Computed values

TaWCN [Pmm2], on the lattice of TaNbCN by GGA-PBEsol => electronic density of states near the Fermi level (within about 0.2 eV) 0.136 states/eV per atom
Al4GaP4Sb [Cm], -3% biaxial strain in the (001) plane by GFN1-xTB (tight binding) => strain energy Es 13.99 meV/atom, mean in-plane stress σ∥ (positive = tensile) -3.493 GPa
CoFe [Imma], +0.8% biaxial strain in the (001) plane by GGA-PBEsol => atomic volume 11 Å^3/atom [experiment: unstrained CoFe (Pm-3m): volume 11.66 Å³/atom (diffraction)]
CaH4CdO4, nanosheet by GGA-PBE => calculated band gap Eg 2.8 eV
NbMoN2 [P-3m1] by GGA-PBEsol => formation enthalpy -0.9 eV atom⁻¹
WMoS2Se2 [P-6m2], +1% biaxial strain in the (0001) plane by PBE+D3(BJ) (remark: doubtful) => static k value 14
Lu2FeGa8 [P4/mmm] by GGA-PBE => atomic volume 18 Å^3/atom
anatase-type zirconia by PBE0+D3(BJ)-ATM => calculated lowest direct band-gap energy E_dir 6.569 eV [experiment: ZrO2 (monoclinic, P21/c): smallest direct gap 5.3 eV (electron energy loss spectroscopy)]
YCd2InO5 [P63/mmc] by GGA-PBEsol => directionally averaged hole effective mass (harmonic mean) 1.694 m_0, modulus of rigidity (Hill average) 33.73 GPa, Young's modulus E in the Hill approximation 93.17 GPa, elastic stiffness constant C11 188.5 GPa, elastic stiffness constant C12 116.2 GPa
TaNb3C4 [Pmmm], +3% uniaxial strain along [001] by TPSS => electronic density of states near the Fermi level (within about 0.2 eV) 0.345 states/eV per atom
PbGe3Se4 [Pm], -1.5% biaxial strain in the (001) plane by r²SCAN+rVV10 => effective mass of electrons 0.24 m_0
Al3AsSb2 [Cm] by HSE06@PBE => calculated band gap Eg 1.4 eV
SnGe3Si2N8 [Pm] by HSE => calculated band gap Eg 3.7 eV
ZrSn3C4 [P-43m], +1.5% uniaxial strain along [001] by DFT-LDA => effective mass of electrons 0.39 m_0
cubic Laves phase SrPd2 by GGA-PBEsol => atomic volume 20 Å^3/atom [experiment: volume 19.77 Å³/atom (diffraction)]
Bi2Se2Te, sheet by GGA-PBE => conduction band minimum below the vacuum level 4.9 eV
KCuMoN2 [P-4m2] by GGA-PBEsol => calculated band gap Eg 0.0 eV
Tl2LaLuS4 [C2/m], on the lattice of Cs2LaLuS4 by HSE06@PBE => calculated band gap Eg 2.7 eV
NaCl-type tin monosulfide by AM05 => atomic volume 24 Å^3/atom [experiment: volume 24.39 Å³/atom (diffraction)]
Na3TiF8 [Cmcm] by DFT-LDA => calculated band gap Eg 0.0 eV
ReO3-type tungsten trioxide, -2.4% uniaxial strain along [111] by r²SCAN => strain energy Es 5.109 meV/atom, uniaxial stress (tension positive) -4.708 GPa
NaLiFe2F6 [Amm2], +1% uniaxial strain along [100], other dimensions held by PBEsol+U => magnetic moment 0.8 μB/atom
RuNbO4 [Cmmm], +0.8% biaxial strain in the (100) plane by GGA-PBEsol => atomic volume 11 Å^3/atom
SnGeSi4 [P3m1], +1.5% uniaxial strain along [1-100] by GGA-PBE => average transverse strain -0.288 %
AlInSiGeO7 [P1] by GGA-PBE => effective mass of electrons 0.35 m_0
CrVSe4 [Imma], at 0.5 GPa by GGA-PBE => calculated band gap Eg 0.0 eV
HfNb2TiC4 [C2/m], -0.5% biaxial strain in the (100) plane by DFT-LDA => electronic density of states near the Fermi level (within about 0.2 eV) 0.313 states/eV per atom, strain energy Es 1.040 meV/atom, mean in-plane stress σ∥ (positive = tensile) -3.098 GPa
SnGeBi2Te5 [Cm], +3.6% uniaxial strain along [100] by GGA-PBEsol => largest Ge–ligand distance in the first coordination shell 3.206 Å, average transverse strain -0.776 %
K2TaNbO6 [Fm-3m] by GGA-PBEsol => atomic volume 13 Å^3/atom
CaMn2Pb2 [I4/mmm], spins ferromagnetic by GGA-PBE => electronic density of states near the Fermi level (within about 0.4 eV) 0.770 states/eV per atom, DOS spin polarization near EF -33.66 %, maximum atom-resolved spin moment 3.696 μB
ZrPCl [P3m1] by PBE+D3(BJ) (remark: without LO-TO splitting) => highest optical phonon frequency at Γ 358 1/cm
Ti2CS2 [I4/mmm] by r²SCAN+D3(BJ) (remark: doubtful) => cell parameter along the c axis 10.65 Å